[r²SCAN] Ca13Pd2 in P-1: average QTAIM charge of Ca = 0.58 e, average QTAIM charge of Pd = -3.37 e
[r²SCAN+U] cubic NdCu₃Fe₄O₁₂ in No. 204: maximum atomic-sphere spin moment excluding 4f moments = 3.91 μ_B, energy by which the best altermagnetic configuration is favored over the best non-altermagnetic one = -55 meV per magnetic atom
[r²SCAN+rVV10] rhombohedral Y₂InP in No. 166: bulk modulus = 66 GPa
[r²SCAN] monoclinic Ba₂PtSn in No. 11: E_form = -0.8 eV/atom
[r²SCAN+rVV10] orthorhombic LiHg₂I in No. 63: cell volume per atom = 28 Å^3/atom
[r²SCAN] Ca3LaRh in C2/m: cell volume per atom = 35 Å^3/atom
[r²SCAN+U] orthorhombic LaCrO₃: shear modulus G = 98.8 GPa, E = 252 GPa, Poisson's ratio (μ) = 0.27, density = 6.73 g/cm^3, bulk modulus of elasticity = 184 GPa, Ranganathan–Ostoja-Starzewski anisotropy index = 0.08; vs measured: density 6.65 g/cm³ (theoretical full density), bulk modulus 188 GPa (high-pressure neutron powder diffraction at room temperature)
[r²SCAN+U] monoclinic Fr₂Cu₃CoF₁₂ in No. 12: density of states at the Fermi level = 0.063 per eV per atom
[r²SCAN] monoclinic NiRu₃As₈ in No. 10: CIELAB lightness = 73, a* (CIELAB colour) = -1, CIELAB b* = -1, CIELAB chroma = 1
[r²SCAN] BaAuGe2 in Cmcm: CIELAB lightness = 73, a* (CIELAB colour) = 2, CIELAB b* = 0.00, CIELAB chroma = 2
[HSE06] monoclinic InAl₂P₃ in No. 9: calculated band-gap energy = 2.3 eV
[r²SCAN] tetragonal Ti₃NbFe₄ in No. 123: magnetic moment per atom = 0.3 μB per atom
[r²SCAN] orthorhombic PtZnAl in No. 63: orbital-resolved DOS at EF for Pt 5d (eV⁻¹ per Pt atom) = 0.16, orbital-resolved DOS at EF for Zn 3d (eV⁻¹ per Zn atom) = 0.011, orbital-resolved DOS at EF for Al 3p (eV⁻¹ per Al atom) = 0.30
[r²SCAN+rVV10] monoclinic C₁₀H₄Br₂N₄S₄ in No. 14: average Bader volume of C = 10.1 Å^3, average Bader volume of H = 6.8 Å^3, average Bader volume of N = 16.0 Å^3, average Bader volume of S = 22.0 Å^3, average Bader volume of Br = 35.3 Å^3
[r²SCAN] LiCm(CO3)2 in C2/c: average Bader volume of Li = 3.0 Å^3, mean Bader volume per curium atom = 16.3 Å^3, average Bader volume of C = 3.1 Å^3, average Bader volume of O = 13.8 Å^3
[r²SCAN+rVV10] trigonal BiRhS₂ in No. 156: density of states at the Fermi level = 0.17 per eV per atom